{"compound": "NiPdTl12", "space_group": "I4/mmm", "method": "DFT (r2SCAN)", "remark": "doubtful: the k-mesh, or the interpolation on it, may be too coarse", "lattice constant a [Å]": 6.664, "lattice constant c [Å]": 17.23}
{"compound": "Fe7InN2", "space_group": "Fm-3m", "method": "DFT (r2SCAN)", "lattice constant a [Å]": 7.691}
{"compound": "Na4NpO5", "space_group": "I4/m", "system": "substitutional phosphorus on the oxygen site (P(O)) (6-fold site), 1 in 20", "method": "DFT (PBEsol)", "lattice constant a [Å]": 7.653, "lattice constant c [Å]": 4.721, "mean distance from the doped site to its 6 nearest neighbours [Å]": 2.590, "change in volume per atom [%]": 6.327}
{"compound": "Ti2MoPd", "space_group": "Fm-3m", "method": "DFT (r2SCAN)", "lattice constant a [Å]": 6.266}
{"compound": "ordered Sn0.375Si0.625", "space_group": "#6", "system": "Er on the Sn site (site 1 of 3), 1 in 12", "method": "DFT (PBEsol)", "lattice constant a [Å]": 5.904, "lattice constant b [Å]": 4.093, "lattice constant c [Å]": 8.187, "mean distance from the doped site to its 4 nearest neighbours [Å]": 2.872, "change in volume per atom [%]": -0.809}
{"compound": "HfS2", "system": "substitutional tellurium on the sulfur site (Te(S)) in a sheet, 1 in 24", "method": "DFT (r2SCAN)", "lattice constant a [Å]": 3.662, "height between the outermost atoms [Å]": 3.404, "mean distance from the doped site to its 3 nearest neighbours [Å]": 2.898, "change in area per atom [%]": 0.711}
{"compound": "HfZr4N5", "space_group": "I4/mmm", "method": "DFT (r2SCAN)", "lattice constant a [Å]": 3.229, "lattice constant c [Å]": 22.92}
{"compound": "Ca3Cu2", "space_group": "P4/mbm", "system": "substitutional zinc on the copper site (Zn(Cu)), 1 in 12", "method": "DFT (r2SCAN)", "lattice constant a [Å]": 7.776, "lattice constant c [Å]": 4.360, "mean distance from the doped site to its nearest neighbour [Å]": 2.470, "change in volume per atom [%]": 0.781}
{"compound": "trirutile MgBi2O6", "method": "hybrid DFT (HSE06)", "lattice constant a [Å]": 4.831, "lattice constant c [Å]": 9.681, "density [g/cm³]": 7.912, "mean distance to the nearest neighbour [Å]": 2.082, "shortest distance between two atoms [Å]": 2.079, "experiment": "a = 4.826, c = 9.719 Å (powder)"}
{"compound": "CaY3", "space_group": "P-6m2", "system": "Zr substituting for Y (next to 12 Y), 1 in 27", "method": "DFT (r2SCAN)", "lattice constant a [Å]": 3.675, "lattice constant c [Å]": 11.98, "mean distance from the doped site to its 12 nearest neighbours [Å]": 3.528, "change in volume per atom [%]": -1.077}
{"compound": "Pt6AuGa", "space_group": "P4/mmm", "system": "substitutional mercury on the gold site (Hg(Au)), 1 in 4", "method": "DFT (r2SCAN)", "lattice constant a [Å]": 3.947, "lattice constant c [Å]": 7.930, "mean distance from the doped site to its 12 nearest neighbours [Å]": 2.850, "change in volume per atom [%]": 0.497}
{"compound": "Mg2PdNi", "space_group": "P4/mmm", "system": "substitutional aluminum on the magnesium site (Al(Mg)), 1 in 16", "method": "DFT (r2SCAN)", "lattice constant a [Å]": 4.214, "lattice constant c [Å]": 3.292, "mean distance from the doped site to its 12 nearest neighbours [Å]": 2.723, "change in volume per atom [%]": -0.865}
{"compound": "Ag2SbBS4", "space_group": "Pmn21", "method": "DFT (r2SCAN)", "lattice constant a [Å]": 8.464, "lattice constant b [Å]": 6.431, "lattice constant c [Å]": 6.018}
{"compound": "Hf2PSe2", "space_group": "R-3m", "system": "Nb substituting for Hf, 1 in 14", "method": "r2SCAN+D3(BJ)", "lattice constant a [Å]": 3.690, "lattice constant c [Å]": 27.57, "mean distance from the doped site to its 6 nearest neighbours [Å]": 2.613, "change in volume per atom [%]": -0.350}
{"compound": "AgNCO", "space_group": "P21/m", "method": "r2SCAN+D3(BJ)", "lattice constant a [Å]": 3.693, "lattice constant b [Å]": 5.825, "lattice constant c [Å]": 5.767, "experiment": "a = 5.474, b = 6.378, c = 3.417 Å (neutron powder diffraction, on the paper's own axes)"}
{"compound": "Sn3As2Se6", "space_group": "P-3", "system": "substitutional silver on the tin site (Ag(Sn)) (6-fold site), 1 in 9", "method": "DFT (r2SCAN)", "lattice constant a [Å]": 7.185, "lattice constant c [Å]": 6.797, "mean distance from the doped site to its 6 nearest neighbours [Å]": 2.897, "change in volume per atom [%]": -3.187}